With RPBE, we obtain for ordered Mg0.5Cd0.5S (R3m) (-1% biaxial strain in the (0001) plane) a cell volume per atom of 25.4 Å³/atom.
With PBE+D3(BJ), we obtain for InBPAs (R3m) a bulk modulus B0 of 80 GPa.
With MACE-MPA-0 (machine-learned potential), we obtain for ZrMoO5 (Pm) (+1% biaxial strain in the (010) plane) a cell volume per atom of 14.9 Å³/atom.
With DFT (PBEsol), we obtain for HfGeSi2O8 (P3m1) (at 4.5 GPa) a me* of 0.63 m0.
Calculations on silicon dioxide (P6222) with non-SCC DFTB (tight binding) yield a ΔE (vs. P43212 phase) of 0.11 meV atom⁻¹.
Calculations on Y2OTe2 (P-6m2) with DFT (r2SCAN) yield a cell volume per atom of 27.8 Å³/atom.
With DFT (r2SCAN), we obtain for Al3As2Sb (I-4m2) a crystal density of 3.908 g/cm^3, an average distance from each atom to its closest neighbor of 2.509 Å, a length of lattice vector a of 4.136 Å, a unit-cell parameter c of 17.51 Å and a mean Al-site bond distance (CN = 4) of 2.533 Å.
Calculations on NbW3S8 (Pmm2) (+2.4% biaxial strain in the (010) plane) with r2SCAN+D3(BJ) yield a density of states within about 0.4 eV of the Fermi energy of 0.204 states/eV per atom, a strain energy of 18.23 meV atom⁻¹ and a direction-averaged in-plane stress σip (positive for tension) of 6.484 GPa.
Calculations on MgSnN2 (P3m1) (on the lattice of MgGeN2) with DFT (LDA) yield a bulk modulus B0 of 238 GPa.
With DFT (LDA), we obtain for cesium tin tribromide (Pm-3m) (on the lattice of CsSnI3) a calculated band gap of 0.82 eV.
With DFT (LDA), we obtain for AuBe (Pm-3m) a density of states within about 0.2 eV of the Fermi energy of 0.227 states/eV per atom, an average electron speed at the Fermi level of 13.43 10⁵ m/s and a ΔE (vs. P213 phase) of -1.96 meV atom⁻¹.
With PET-MAD-S 1.6 (machine-learned potential), we obtain for ZrSiC2 (R3m) (remark: doubtful: the cell is unstable against strain in DFT) an elastic constant C44 of 28.05 GPa, a Poisson's ratio νH in the Hill approximation of 0.329, a longitudinal acoustic velocity (polycrystalline average) of 7.321 km/s, a transverse sound velocity vt of the polycrystalline aggregate of 3.700 km/s and a Debye temperature from elastic wave velocities of 520.0 K.
Calculations on BiInH6 (I4/mmm) with DFT (PBEsol) yield a cell volume per atom of 16.0 Å³/atom.
With PBE+SOC, we obtain for ZrCu2Hg (Fm-3m) a density of states within about 0.2 eV of the Fermi energy of 0.351 states/eV per atom and an average electron speed at the Fermi level of 5.317 10⁵ m/s.
With hybrid DFT (HSE06), we obtain for cubic barium plumbate a calculated band gap of 0.00 eV.
With DFT (LDA), we obtain for cubic tantalum monocarbide a cell volume per atom of 10.7 Å³/atom. Measurements on it find a volume of 11.04 Å³/atom (diffraction).
With revPBE, we obtain for WTiO4 (Cmmm) (+1% biaxial strain in the (010) plane) a DOS at EF of 0.675 states/eV per atom and a direction-averaged in-plane stress σip (positive for tension) of 5.356 GPa.
Calculations on HfZrC2 (R-3m) (+2% biaxial strain in the (0001) plane) with DFT (r2SCAN) yield a density of states within about 0.2 eV of the Fermi energy of 0.130 states/eV per atom, a strain energy of 16.33 meV atom⁻¹ and a direction-averaged in-plane stress σip (positive for tension) of 9.901 GPa.
Calculations on ordered ZnS0.5Se0.5 (P3m1) (-1% uniaxial strain along [11-20]) with SevenNet-0 (machine-learned potential) yield a strain energy of 0.482 meV atom⁻¹ and a uniaxial stress σ (positive in tension) of -0.704 GPa.
With DFT (PBE), we obtain for ordered TiSi0.5Ge0.5 (C2/m) (+1% biaxial strain in the (001) plane) a cell volume per atom of 15.8 Å³/atom.
Calculations on Cd3SSeTe (P3m1) with SevenNet-0 (machine-learned potential) yield an elastic constant C44 of 10.20 GPa, a Poisson's ratio νH in the Hill approximation of 0.370, a longitudinal acoustic velocity (polycrystalline average) of 3.296 km/s, a transverse sound velocity vt of the polycrystalline aggregate of 1.499 km/s and a Debye temperature from elastic wave velocities of 160.8 K.
With PW91, we obtain for ordered Sn0.4Ge0.6Se0.4Te0.6 (Cm) (+3% biaxial strain in the (001) plane, other dimensions held) (remark: doubtful: the gap is so narrow that the bands may be crossed or inverted) a calculated minimum direct band gap of 0.276 eV.
Calculations on PdPtGaAl (P4mm) with SevenNet-l3i5 (machine-learned potential) (remark: doubtful: it relaxed to a cell whose proportions differ from the given one's by over 8%) yield a cell volume per atom of 14.9 Å³/atom.
Calculations on ordered Sn0.5Ge0.1Si0.4 (Imm2) with PW91 yield a me* of 0.13 m0.
With WC, we obtain for BAs (Fm-3m) a density of states within about 0.2 eV of the Fermi energy of 0.393 states/eV per atom, an average electron speed at the Fermi level of 12.26 10⁵ m/s and a relative energy vs. the sphalerite-type polymorph of 850.0 meV atom⁻¹.
With DFT (PBEsol), we obtain for a 2D sheet of TiVO4 (-0.8% biaxial strain in its plane) a magnetization M of 0.17 μ_B/atom.
Calculations on a 2D sheet of boron nitride (-2.4% uniaxial strain along a shortest lattice vector) with DFT (PBE) yield a strain energy of 14.18 meV atom⁻¹ and a σ2D (uniaxial, tensile positive) of -6.981 N/m.
With DFT (PBEsol), we obtain for ordered Mg0.5Zn0.5SnO3 (R3) (at 4 GPa) a harmonic average of the effective mass of holes over crystal directions of 1.954 m0.
Calculations on BaMoS3 (P63/mmc) (+1.6% biaxial strain in the (11-20) plane, other dimensions held) with DFT (PBEsol) yield an average distance from each atom to its closest neighbor of 2.610 Å, a shortest S–neighbor distance in the first coordination shell of 2.431 Å and a distance from sulfur to the furthest atom in its first coordination sphere of 2.436 Å.
With DFT (LDA), we obtain for AgCuS (Cmcm) (at 15 GPa) a cell volume per atom of 13.3 Å³/atom. Experimentally, AgCuS (Cmcm) at ambient pressure has a volume of 18.00 Å³/atom (diffraction).
With DFT (r2SCAN), we obtain for Cs6CuAgO2 (P-6m2) (-1.5% biaxial strain in the (0001) plane) a me* of 0.62 m0.
With Tersoff (force field), we obtain for 24R-carborundum (-0.5% biaxial strain in the (0001) plane) a cell volume per atom of 10.3 Å³/atom. Measurements on unstrained SiC (24-layer polytype, R3m) find a volume of 10.37 Å³/atom (diffraction).